First-principles data

Formula  Space group  expt.  Method  Atomic volume [Å³ per atom]
Cu2O2SSeY2  Imma, orthorhombic  -  r²SCAN  15.8
Ba3MgO  Pm-3m, cubic  -  r2SCAN+D3(BJ)  34.3
Ti4SiN2  Cmcm  -  HSE06  11.9
CdK2S4Sn  I-42m, tetragonal  -  r²SCAN  25.7
IO3Rb  Pmn2_1, orthorhombic  IO3Rb (Pm-3m): volume = 18.47 Å³/atom (diffraction)  r²SCAN  18.7
Al2BaPt2  I4/mmm, tetragonal  -  SevenNet-l3i5 (machine-learned potential)  22.0
Ta4OsRu3  C2  -  PET-MAD-S 1.6 (machine-learned potential)  15.9
Co2V  C2/m, monoclinic  -  MACE-MPA-0 (machine-learned potential)  11.2
Sc2SiZn2  C2/m, monoclinic  -  GGA-PBEsol  16.5
BCa3Ir2  C2/c, monoclinic  -  GGA-PBEsol  21.4
CrCo2  P21/m  -  MEAM (force field)  11.2
Sb2Se5  C2/m  -  LDA  28.6
O8W2Zr  P-3m1, trigonal  O8W2Zr (P213): volume = 17.44 Å³/atom (diffraction)  rev-vdW-DF2  16.3
HfInRu4Sc2  C2/m, monoclinic  -  r²SCAN  16.4
C54 Al2Ru  -  -  r²SCAN  13.7
Ru2TaTi3  P4/mmm, tetragonal  -  r2SCAN+SOC  15.4
C2UW  Pnma, orthorhombic  -  PET-MAD-S 1.6 (machine-learned potential)  12.4
AlSe8V4  F-43m, cubic  -  r²SCAN  20.4
Cl4Pa  I4_1/amd, tetragonal  volume = 26.25 Å³/atom (diffraction)  MACE-MPA-0 (machine-learned potential)  27.7
AsB4P3  P-43m, cubic  -  WC  12.1
GaKTe2  I-42d, tetragonal  -  r²SCAN  36.4
LaLu3Al4O12  Im-3m  -  GGA-PBEsol  10.0
Al2Cu4In2S6SeTe  P1, triclinic  -  PET-OMat-S (machine-learned potential)  21.6
half-Heusler AsCoTi  -  -  r²SCAN  14.4
BaSrSeTe  R3m  -  PET-OMAD-S (machine-learned potential)  35.5
Ga3Ir2NiTi3  P-62m, hexagonal  -  HSE06  14.5
TiCu3  Pmmn  -  PET-MAD-S 1.6 (machine-learned potential)  12.6
O3Re  P6/mmm, hexagonal  O3Re (Pm-3m): volume = 13.02 Å³/atom (diffraction)  MACE-MPA-0 (machine-learned potential)  10.7
Ba4CaO6Sr  C2/m, monoclinic  -  MACE-MPA-0 (machine-learned potential)  19.8
Cd5SSe3Te  Cm, monoclinic  -  r²SCAN  23.6
Mo7TaW  Imm2, orthorhombic  -  EAM (force field)  15.9
GaPt2Ti  P6_3/mmc, hexagonal  -  PET-OMat-S (machine-learned potential)  16.4